DFT results

Crystal; Space group; Case; Functional; Result; experiment
rock-salt OZn; No. 225; -; optB88-vdW; mean atomic volume 9.9 Å^3/atom; OZn (P63mc): volume = 11.90 Å³/atom (298 K, diffraction)
Sc4AuAg2In; R-3m; -; DFT-r2SCAN; "unit-cell parameter a 4.871 Å; c lattice constant 23.79 Å; density 7.207 g cm⁻³; average nearest-neighbor distance ⟨dNN⟩ 2.902 Å"; -
HgMg4Se2Te3; R3m; +1.6% uniaxial strain along [11-20], other dimensions held; DFT-PBEsol; calculated energy band gap 0.70 eV; -
Tl2LiCrH6; P-3m1; -; DFT (LDA); largest on-site spin moment 2.666 μB; -
Co4GePd4Si3; No. 107; -; DFT-PBEsol; frequency of the lowest Γ-point optical mode (negative values denote imaginary frequencies) 71.15 cm^-1; -
Hf2Zr2C3O; R-3m; at 5 GPa; DFT-r2SCAN; mean atomic volume 12.3 Å^3/atom; -
AlLaO6Pt; No. 149; -1% biaxial strain parallel to (10-10); DFT-PBEsol; "density of states within about 0.2 eV of the Fermi energy 0.870 states/eV per atom; energy difference ΔE with respect to the unstrained lattice 1.760 meV/atom; mean biaxial stress (tension positive) -2.062 GPa"; -
BHf5Sn3; No. 193; -; DFT-r2SCAN; calculated energy band gap 0.00 eV; -